Formula & Space group & System & Theory & Remark & Calculated bandgap energy [eV] & experiment \\
\hline
Sc3In2N5 & No. 139 & (001) plane strained biaxially by -3%, remaining dimensions unchanged & PBEsol & doubtful: the gap is so narrow that the bands may be crossed or inverted & 0.02 & - \\
Tl2SbBi & No. 123 & under uniaxial strain of +2% in the [001] direction & r2SCAN & - & 0.00 & - \\
Cu3AsS4 & No. 215 & with the lattice vectors of Cu3TaS4 & r2SCAN & - & 0.00 & unstrained Cu3AsS4 (Pmn21): band gap = 1.24 eV \\
GaAl3O6 & No. 6 & biaxial ε∥ = +2.4%, (001) plane & GLLB-SC & - & 5.62 & GaAl3O6 (alloy, R-3c): band gap = 7.88 eV (film, XPS energy-loss onset) \\
Y2InGaS6 & No. 187 & - & HSE06@PBE & - & 1.32 & - \\
Ta3Nb4N7 & No. 139 & I4/mmm ordering, 57% unlike pairs & PBE & - & 0.00 & - \\
PtPd3Si4 & Pm & - & LDA & - & 0.00 & - \\
LiBaH3 & No. 221 & - & GW (G0W0 from PBEsol) & - & 3.87 & - \\
BaNaAgSnSe4 & No. 5 & - & PBEsol & - & 0.60 & - \\
CdZnTe2 & P-4m2 & -1.6% uniaxial strain along [001] & PBEsol & - & 0.89 & - \\
HfZrS4 & No. 12 & C2/m ordering, 67% unlike pairs & HSE06 & - & 1.57 & - \\
WTeSe & - & ultrathin sheet & PBEsol & doubtful: the gap is so narrow that the bands may be crossed or inverted & 0.05 & - \\